crystal	space group	system	theory	remark	result	observed
antiperovskite Ca₃SnO	-	+0.75% biaxial strain in the (001) plane	PBE	-	crystal density 3.699 g/cc; mean nearest-neighbour (NN) spacing 2.624 Å; minimum first-shell coordination distance d_min of O 2.409 Å; maximum first-shell bond length around oxygen 2.437 Å; lattice strain Δd/d0 of the (001) planes -0.437 %	-
potassium cobalt fluoride K₃Co₂F₉	P6₃/mmc	-	PBE+U	-	ΔEf -2.63 eV/atom	-
ordered Sn₀.₅Si₀.₅S₂	C2	-	LDA	-	CBM effective mass 0.58 mₑ	-
tantalum vanadium nitride TaVN₂	P4/mmm	at 5 GPa	PW91	-	electronic density of states near the Fermi level (within about 0.2 eV) 0.720 states/eV per atom; average band velocity magnitude at EF 4.896 10⁵ m/s	-
rhombohedral MoS₂	-	+2.25% shear strain between [0001] and [11-20]	PBE+D3(BJ)	without LO-TO splitting	highest-frequency Γ mode without LO–TO splitting 463 cm^-1	unstrained MoS2 (P63/mmc): highest zone-centre phonon = 470 cm⁻¹ (300 K, infrared reflectivity)
tin arsenide Sn₄As₃	R3̄m	+3.6% uniaxial strain along [1-100], other dimensions held	optB88-vdW	-	strain energy 9.034 meV atom⁻¹; uniaxial normal stress (compression negative) 2.665 GPa	-
BaFe2Ge2O8	P-3c1	-	r²SCAN	-	maximum local spin moment 4.040 μ_B	-
L10 PtZn	P4/mmm	+1% biaxial strain in the (001) plane	PBE	-	average volume per atom 14.6 Å^3/atom	unstrained PtZn (P4/mmm): volume = 14.40 Å³/atom (diffraction)
zirconium molybdenum nitride ZrMoN₂	P4/mmm	-	MACE-MPA-0 (machine-learned potential)	-	frequency of the lowest Γ-point optical mode (negative values denote imaginary frequencies) -114.5 cm^-1	-
Sc2Se2Te	-	sheet, -0.75% biaxial strain in its plane	HSE03	-	calculated direct gap Eg,dir 1.749 eV	-
MgCu2-type ZrV₂	-	-	RPBE	-	density of states at the Fermi energy 2.195 states/eV per atom	-
Ge₄OS₃	Pm	-2.4% uniaxial strain along [010], other dimensions held	HSE06@PBE	doubtful: differences from other cells or methods may come from unequal k-meshes, smearings or other settings	calculated direct gap Eg,dir 1.819 eV	-